Calculated properties

ZrGeSiO6 (P2); WC (remark: doubtful); hole mass (harmonic mean over directions) 2.574 m_e
LaRe2SiC (Cmcm); r2SCAN+rVV10 (remark: doubtful: it includes the strain energy of another functional's geometry); formation energy -0.49 eV/atom
10H-ZnS (P63mc), +3% biaxial (10-10) strain at constant perpendicular cell length; Stillinger-Weber (force field); energy relative to the unstrained cell 16.89 meV/atom; mean in-plane stress, positive in tension 4.445 GPa
WMo3S4Se4 (P3m1), (0001) plane strained biaxially by +1%; r2SCAN+D3(BJ); calculated smallest direct gap 0.881 eV
face-centered cubic Li, (111) plane strained biaxially by +1%; PBE; calculated band gap 0.00 eV; vs measured: unstrained Li (phase not stated): band gap 0 eV (a metal, no gap)
CdSnMgO3 (Pmm2), pressure: 12 GPa; HSEsol; calculated smallest direct gap 1.463 eV
CsCl-type PdMn; PBEsol (remark: not the ground state); calculated band gap 0.00 eV; vs measured: PdMn (P4/mmm): band gap 0 eV (metallic, no gap)
Y2CdS4 thiospinel; GLLB-SC; mean electron effective mass 0.27 m_e
K2Ca2AsBi (P4mm); LDA; formation energy -0.83 eV/atom
Zn2SeTe (P3m1); PBE0; calculated smallest direct gap 1.815 eV; vs measured: ZnSe0.5Te0.5 (alloy, F-43m): band gap 2.3 eV
TiNbAl4 (P2); LDA; density of states within about 0.4 eV of the Fermi level 0.851 states/eV per atom
CaIn2Se4 (I-4); HSE06@PBE; calculated smallest direct gap 2.580 eV
rhombohedral LaAlO3 (R-3c); r²SCAN; formation energy -3.69 eV/atom; vs measured: formation enthalpy -3588 kJ/mol for La2Al2O6, or -3.7185 eV/atom (298 K)
WSiC2 (P3m1); PBE; density of states within about 0.4 eV of the Fermi level 0.361 states/eV per atom
Pt2NiCuAl5 (P3m1), uniaxially strained by +1.5% along [0001]; PET-MAD-S 1.6 (machine-learned potential); energy relative to the unstrained cell 1.064 meV/atom; uniaxial stress, positive in tension 1.415 GPa
cuprite (Cu2O), pressure: 6 GPa; PBEsol; lattice constant a 4.173 Å; density 6.537 g/cm³; mean distance to the nearest neighbour 1.807 Å; shortest distance from Cu to its first shell of neighbours 1.807 Å; longest distance from Cu to its first shell of neighbours 1.807 Å; vs measured: Cu2O (cubic, Pn-3m) at ambient pressure: a = 4.27 Å (300 K), density 6 g/cm³ (298 K)
Ti3CN2 (P-3m1); PBE; density of states within about 0.2 eV of the Fermi level 0.394 states/eV per atom
Ta3SnTe6 (P63/mcm); MACE-MPA-0 (machine-learned potential) (remark: without LO-TO splitting); highest zone-center phonon frequency 195 cm-1
VFeBC (Pnma); PBE; formation energy -0.24 eV/atom
Nb3Ni3SnGeSi2 (Pm); r²SCAN; mean distance from the Ni site to its first shell of neighbours 2.417 Å
Fe2AlO4 spinel; PBEsol (remark: doubtful: the average over energy may be far from the value at the Fermi level itself, and can even change the other way); spin polarisation near the Fermi level -71.77 %
InAl3O6 (R3); HSE06; calculated smallest direct gap 5.543 eV
VO2 (I41/amd), pressure: 3 GPa; PBE; lattice constant a 3.761 Å; lattice constant c 9.183 Å; density 4.242 g/cm³; mean distance to the nearest neighbour 1.916 Å; shortest distance from V to another atom 1.916 Å; vs measured: VO2 (P21/c) at ambient pressure: density 4.65 g/cm³
SiO2 (Ima2), +2% [100] uniaxial strain, lateral dimensions fixed; non-SCC DFTB (tight binding); energy relative to the unstrained cell 2.129 meV/atom; uniaxial stress, positive in tension 2.104 GPa
GeBi2Te4, 2D slab, both in-plane lattice constants changed by +2%; PBEsol; lowest optical phonon at the zone centre (negative if imaginary) 30.70 cm⁻¹
Zn2SnGeO6 (R3), uniaxially strained by +2% along [0001]; LDA; mean transverse strain -0.424 %
LuB3O6 (C2); PBE; bulk modulus 72 GPa
Ge3Bi2Se3Te3 (C2/m); PBEsol; density of states within about 0.4 eV of the Fermi level 0.233 states/eV per atom
Li2TiO3 (C2/c); PBEsol; mean distance from the Ti site to its 6 nearest neighbours 1.965 Å
RuCoNi2Si8 (R3m), pressure: 2 GPa; PBEsol; lattice constant a 3.790 Å; lattice constant c 37.96 Å; density 5.297 g/cm³; mean distance to the nearest neighbour 2.304 Å; shortest distance from Ru to its first shell of neighbours 2.367 Å; longest distance from Ru to its first shell of neighbours 2.494 Å
MoN (P63/mmc), uniaxially strained by +0.8% along [11-20]; SevenNet-0 (machine-learned potential); volume 10.2 Å³/atom; vs measured: unstrained MoN (P63mc): volume 10.01 Å³/atom (diffraction)
VBrCl (Cm), uniaxially strained by +1% along [100]; PBE+D3(BJ); lattice constant a 6.107 Å; lattice constant b 3.671 Å; lattice constant c 5.990 Å; density 4.115 g/cm³; mean distance to the nearest neighbour 2.516 Å; shortest distance from Br to its first shell of neighbours 2.587 Å